formula; symmetry; case; theory; remark; ionization energy [eV]; experimental value
GeSb2Te4; -; nanosheet; DFT (r2SCAN); doubtful; 5.23; -
CaGaGeH; P3m1, trigonal; (11-20) surface, slab thickness = 4.2 Å; DFT (r2SCAN); -; 4.14; -
CaBiS2F; P4/nmm; sheet, 2 layers; HSE03; -; 5.15; -
InGaS3; R32, rhombohedral; (10-10) surface, slab thickness = 5.5 Å; HSE06@PBE; -; 7.12; -
In2CTe; R3m, rhombohedral; (11-20) surface, slab thickness = 5.9 Å; DFT (LDA); -; 4.86; -
hafnon (HfSiO4); -; (110) surface, slab thickness = 9.4 Å; DFT (r2SCAN); -; 8.22; -
ordered Mg0.5Cd0.5S0.5Se0.5; R3m, rhombohedral; (11-20) surface, slab thickness = 4.2 Å; WC; -; 6.30; -
β-GaS; -; nanosheet, 4-layer slab; HSE06@PBE; -; 6.18; GaS (P63/mmc): ionisation energy 6.5 eV (ultraviolet photoemission in ultrahigh vacuum)
ordered AgCl0.5Br0.5; R-3m, rhombohedral; (11-20) surface, slab thickness = 6.1 Å; DFT (PBE); -; 5.56; -
Li4NH; I4_1/a, tetragonal; (001) surface, slab thickness = 7.4 Å; DFT (PBEsol); -; 2.46; -
Ga2AlP3; P3m1, trigonal; (11-20) surface, slab thickness = 7.7 Å; MS2; -; 5.77; -
InGa2As3; Cmc2_1, orthorhombic; (110) surface, slab thickness = 12.0 Å; PBE+D3(BJ); -; 4.96; -
As2O3; Fdd2; sheet, 3 layers; r²SCAN+D3(BJ); -; 6.21; -
wurtzite ZnS; P6_3mc, hexagonal; (10-10) surface, slab thickness = 10.0 Å; DFT (LDA); -; 6.29; ZnS (phase not stated): ionisation energy 7.5 eV
ordered Ga0.5Al0.5N; P4/mmm, tetragonal; (110) surface, slab thickness = 6.2 Å; DFT (PBEsol); -; 4.34; -
ilmenite NaSbO3; -; (10-11) surface, slab thickness = 4.5 Å; PBE0@PBE; -; 8.14; -
alpha-cristobalite-like CO2; -; (001) surface, slab thickness = 9.9 Å; DFT (r2SCAN); -; 9.45; -
3R-MoS2; R3m; sheet, 2 layers; r²SCAN+D3(BJ)-ATM; doubtful; 5.65; MoS2 (2H monolayer, P63/mmc): ionisation energy 6.02 eV (monolayer, UPS)
CdSb2; Pna21; (100) surface, 11.3 Å film; DFT (r2SCAN); -; 4.58; -
ordered Sn0.5Ge0.5; P2_1/m, monoclinic; (010) surface, 8.8 Å slab, dangling bonds saturated with H; DFT (LDA); -; 4.55; -
chalcopyrite CuInSe2; I-42d, tetragonal; (110) surface, slab thickness = 8.3 Å; PBE+D4; -; 4.98; CuInSe2 (I-42d): ionisation energy 5.65 eV (single crystal, (011) face, photoelectron spectroscopy)
LaAgZnAs2; P3m1, trigonal; (11-20) surface, slab thickness = 8.6 Å; PBE+D3(BJ); -; 3.78; -
ordered CdS0.5Se0.5; P3m1, trigonal; (11-20) surface, slab thickness = 6.4 Å; PBEsol+D3(BJ); -; 5.98; -
CGeSi4; Imm2, orthorhombic; (010) surface, slab thickness = 3.6 Å; DFT (PBEsol); -; 4.46; -
ordered PbTe0.25S0.25Se0.5; P4mm, tetragonal; (110) surface, slab thickness = 6.1 Å; hybrid DFT (HSE06); -; 4.64; -
BaZn2As2; -; (101) thin film, ca. 12 Å thick, in the ordered crystal's own setting, outermost As sites occupied by P; DFT (PBE); -; 4.27; -
CsRbSiBrI5; Imm2, orthorhombic; (010) surface, slab thickness = 15.9 Å; DFT (LDA); -; 5.76; -
In2GaAlAs3P; Cm; (010) surface, 10.3 Å film; PBE0@PBE; -; 5.83; -
In2SbBi; R3m, rhombohedral; (11-20) surface, slab thickness = 9.5 Å; PBE+rVV10L; -; 4.36; -
monoclinic GaAlO3; C2/m, monoclinic; (001) surface, slab thickness = 16.5 Å; PBE+D3; -; 6.82; -
Li3Zn2SbO6; C2/m, monoclinic; (010) surface, slab thickness = 13.4 Å; DFT (LDA); -; 5.92; -
2H β-GaSe; -; nanosheet, 4-layer slab; PBE+D4; -; 5.30; GaSe (phase not stated): ionisation energy 5.4 eV